When Mg-site Ru in chalcopyrite magnesium silicon diphosphide (1/10 substitution) is calculated with r2SCAN+rVV10, the calculated widest gap in the density of states around EF is 0.697 eV and the calculated occupied-unoccupied gap is 0.697 eV. When undoped MgSiP2 (chalcopyrite, I-42d) is measured, the band gap is 2.03 eV.
When Si-site Rh (site 2 of 2) in 4H-carborundum (1/16 substitution) is calculated with r2SCAN (remark: doubtful), the total spin moment per cell is 0.245 μ_B and the maximum site-projected spin moment is 0.097 μ_B.
When Sc-site Y in Sc₃Pt₃CuGe₂ in P31m (1/9 substitution) is calculated with r2SCAN, the lattice parameter a is 6.613 Å, the lattice parameter c is 3.997 Å, the average nearest-neighbor distance at the 11-coordinate dopant site is 2.981 Å and the ΔV_atom/V_atom is 1.351 %.
When the (100) Mg₂LaZn₄ surface in I4/mmm (6.9 Å thick film) is calculated with r2SCAN, the E_vac − EF is 4.08 eV.
We ran HSE06 on yttrium selenide fluoride in P6₃/mmc and found that its calculated electronic band gap is 2.71 eV.
We ran r2SCAN on Zn-site Cu in Hf₃Pd₃Zn₂ in P6₃/mcm (1/8 substitution) and found that its lattice parameter a is 7.840 Å, its lattice parameter c is 5.175 Å, its average nearest-neighbor distance at the 8-coordinate dopant site is 2.682 Å and its ΔV_atom/V_atom is -0.228 %.
When the (100) Y₅AuSe₄ surface in I4/m (9.0 Å thick film) is calculated with HSE06, the D(E) averaged from about 0.2 eV below to about 0.2 eV above EF is 0.475 states/eV per atom.
When a neutral Ba monovacancy in Ba₂Ta₅O₉ in P4/mmm (32-atom host supercell, chemical potentials taken from the elemental phases) is calculated with r2SCAN, the formation energy is 3.12 eV.
When CsScHgF₆ in P312 is calculated with DSH, the calculated widest gap in the density of states around EF is 9.269 eV and the calculated occupied-unoccupied gap is 9.269 eV.
When Cu4O3 in I41/amd is calculated with WC, the D(E) averaged from about 0.4 eV below to about 0.4 eV above EF is 0.454 states/eV per atom, the degree of spin polarisation around EF is 4.35 % and the maximum site-projected spin moment is 0.228 μ_B. In experiments on Cu4O3 (I41/amd), the ordered moment is 0.46 μB (for Cu, on Cu²⁺, the only magnetic site, by neutron diffraction, on a natural single crystal).
We ran PBEsol on the (110) Y₃Co₂Zn surface in P4/mmm (4.7 Å thick film) and found that its calculated electronic band gap is 0.00 eV.
We ran HSE12s on the (110) surface of MgYAu2 in P4/mmm (7.2 Å film) and found that its E_vac − EF is 3.44 eV.
We ran r2SCAN+rVV10 on a neutral Ni monovacancy (site 3 of 5) in MnFeNi₁₄ in P4/mmm (32-atom host supercell, chemical potentials taken from the elemental phases) and found that its formation energy is 1.87 eV.
We ran PBEsol on W substituting for Ti (site 1 of 5) in Ti5Ta3N4 in P4mm (1 in 20) and found that its substitution energy E_sub is 0.19 eV.
We ran r2SCAN on Ba₂RhPdGa in P4/nmm (remark: doubtful) and found that its D(E) averaged from about 0.2 eV below to about 0.2 eV above EF is 0.387 states/eV per atom.
When Zn-site Cd in Zn₂Al₇ in P-31m (1/6 substitution) is calculated with HSE06 (remark: doubtful), the D(E) averaged from about 0.4 eV below to about 0.4 eV above EF is 0.294 states/eV per atom.